Q: What does r²SCAN+D3(BJ) give for Pt₃Se₄Te₂ (P3m1, #156) (P = 2 GPa)?
A: The lowest Γ-point phonon frequency excluding acoustic modes (imaginary reported as negative) is 36.87 cm-1.

Q: What does PBEsol+SOC give for HfWPtS₆ (P3m1, #156)?
A: The calculated energy band gap is 0.00 eV.

Q: What does DFT-HSE06 give for CaNiCuSi2 (I-4m2)?
A: The E_form is -0.47 eV/atom.

Q: What does DFT-PBEsol give for InGa₃AsBi₃ (R3m, #160)?
A: The elastic stiffness constant C33 is 82.45 GPa, the elastic stiffness constant C44 is 17.46 GPa, the Hill-averaged Poisson ratio is 0.307, the polycrystalline longitudinal elastic wave velocity v_l is 3.161 km s⁻¹, the transverse sound velocity v_t of the polycrystalline aggregate is 1.669 km s⁻¹ and the Θ_D (elastic) is 177.1 K.

Q: What does M06-SX give for ordered WSe₁.₅Te₀.₅ (P3m1, #156)?
A: The calculated smallest direct gap is 1.601 eV.

Q: What does MACE-MPA-0 (machine-learned potential) give for VRh (Pm3̄m, #221) (remark: without LO-TO splitting)?
A: The ω_max(Γ) is 111 cm-1.

Task: estimate the WC result for NiPdZn₂As₂ (P4̄m2, #115) (uniaxial strain ε = +1.5% along [100]).
Answer: average volume per atom 16.0 Å³ per atom

Q: What does r²SCAN+D3(BJ)-ATM give for Ba₃SrNb₂O₉ (P3̄m1, #164)?
A: The E_form is -3.21 eV/atom.

As measured, unstrained I (Cmce) has a highest zone-centre phonon of 189.7 cm⁻¹ (Raman spectroscopy).
Task: estimate the rVV10 result for I (P2/c, #13) (biaxially strained by -1% in the (001) plane) (remark: without LO-TO splitting).
Answer: ω_max(Γ) 140 cm-1

Q: What does DFT-r2SCAN give for InAl2P3 (I-4m2) (+2% uniaxial strain along [001])?
A: The calculated smallest direct gap is 2.161 eV.

Task: estimate the HSEsol result for CaCo2Ge2 (I4/mmm) (on the lattice of BaCo2Ge2) (remark: without LO-TO splitting).
Answer: ω_max(Γ) 301 cm-1

Task: estimate the DFT-PBEsol result for GaNbF₆ (Fm3̄m, #225).
Answer: lowest Γ-point phonon frequency excluding acoustic modes (imaginary reported as negative) -32.73 cm-1, average high-frequency dielectric constant 2.236, directionally averaged long-wavelength refractive index 1.496 and linear birefringence (e-ray index minus o-ray index) 0.000